Computed values

NiAs-type VP by r2SCAN+rVV10 → volume 13.8 Å^3/atom [experiment: volume 13.62 Å³/atom (diffraction)]
LiV2O5F (space group Cm) by hybrid DFT (HSE06) → computed bandgap energy 3.10 eV
ordered GeTe0.5Se0.5 (space group R3m) by r2SCAN with independent particles and G0W0's gap → IPA optical dielectric constant 18.65, difference in optical absorption threshold between polarizations 0.00 eV, photovoltaic efficiency limit for an absorber thickness of 500 nm 11.2 %
HfTa8 (space group I4/mmm) by DFT (r2SCAN) → density 16.22 g/cc, cohesive energy of the solid 7.74 eV atom⁻¹, total DOS at the Fermi energy 1.40 per eV per atom